First-principles data

Ge4 Pb3 Si1 (P-43m, No. 215) by GGA-PBEsol => E_form 0.2 eV per atom
ordered YSc0.5In0.5N2 (C2/m, No. 12) by GGA-PBEsol => E_form -1.4 eV per atom
Hf4ZrSe10 (C2/m), sheet, 1 layer by r²SCAN (remark: doubtful: it includes the strain energy of another functional's geometry) => E_form -1.6 eV per atom
Sc2InAlGaN5 (Imm2) by r²SCAN (remark: doubtful: it includes the strain energy of another functional's geometry) => E_form -1.1 eV per atom
Be2CdZnTe2Se2 (Cm) by PBE+D3(BJ) => E_form -0.4 eV per atom
NbW3S5Te3 (Cm) by LDA (remark: doubtful: it includes the strain energy of another functional's geometry) => E_form -0.7 eV per atom
In6Se5S (Cm) by PBE+D3(BJ) => E_form -0.5 eV per atom
ordered Cd0.5Zn0.5SnO3 (R3, No. 146) by r²SCAN => E_form -1.7 eV per atom
ordered W0.5Mo0.5N (P63/mmc, No. 194) by PET-MAD-S 1.6 (machine-learned potential) => E_form -0.4 eV per atom
vacancy-ordered double perovskite Rb2WCl6 (Fm-3m, No. 225) by PET-OMAD-S (machine-learned potential) => E_form -1.4 eV per atom; vs measured: formation enthalpy -1429 kJ/mol (single crystal, 298 K)
tungsten sulfide selenide (C2/m, No. 12), 2D form, number of layers: 1 by optB86b-vdW (remark: doubtful: it includes the strain energy of another functional's geometry) => E_form -0.7 eV per atom
MgMn2Ir (Ama2) by MACE-MPA-0 (machine-learned potential) (remark: not the ground state) => E_form 0.0 eV per atom
Al1 B1 N1 Sb1 (P3m1, No. 156) by r²SCAN => E_form -0.3 eV per atom
Hf4TiSnSi2O16 (P-4m2) by LDA => E_form -3.4 eV per atom
Hf2Ti2NbC4N (Imm2) by SevenNet-0 (machine-learned potential) => E_form -1.1 eV per atom
Cs6 Se4 Zn1 (P63mc, No. 186) by GGA-PBE => E_form -1.1 eV per atom
ordered VAl0.5Ga0.5O3 (R3, No. 146) by GGA-PBEsol => E_form -2.4 eV per atom
Cu1 Ni2 Sn1 (Cmcm, No. 63) by LDA (remark: doubtful: it includes the strain energy of another functional's geometry) => E_form 0.0 eV per atom
Cu1 O1 S1 Y1 (R3m, No. 160) by SevenNet-0 (machine-learned potential) => E_form -1.8 eV per atom
ordered Cd0.5Zn0.5Se0.5Te0.5 (P3m1, No. 156) by MACE-MPA-0 (machine-learned potential) => E_form -0.6 eV per atom
beta′-MgAg by PBEsol+D3 (remark: doubtful: it includes the strain energy of another functional's geometry) => E_form -0.4 eV per atom; vs measured: formation enthalpy -36.9 kJ/mol (at 273 K, by solution calorimetry)
cubic double perovskite strontium aluminum tantalate by MACE-MPA-0 (machine-learned potential) => E_form -3.2 eV per atom
Al2 Ga1 In2 N8 Y3 (Cm, No. 8) by PET-OMAD-S (machine-learned potential) => E_form -0.9 eV per atom
ordered Sc0.6Al0.2In0.2N (Cm, No. 8) by GGA-PBE => E_form -1.2 eV per atom
C1 Nb1 V1 (P3m1, No. 156) by WC (remark: doubtful: it includes the strain energy of another functional's geometry) => E_form -0.5 eV per atom
Ba2 O6 Sn1 Ta1 (Fm-3m, No. 225) by WC => E_form -2.6 eV per atom
ordered Cd0.5Zn0.5Se0.25Te0.75 (Pmm2, No. 25) by GGA-PBE => E_form -0.5 eV per atom
Ti2Fe3Ga (P63/mmc) by GGA-PBEsol (remark: doubtful: it includes the strain energy of another functional's geometry) => E_form -0.4 eV per atom
Mo1 N2 Ta1 (P-3m1, No. 164) by GGA-PBE => E_form -0.7 eV per atom
Al1 Nb6 Sn1 (Pm-3, No. 200) by SCAN => E_form -0.2 eV per atom
ordered Si0.375Ge0.625 (Cm, No. 8) by r²SCAN => E_form 0.1 eV per atom
Ag1 Cu1 Ni1 Sn1 (F-43m, No. 216) by GGA-PBE => E_form 0.0 eV per atom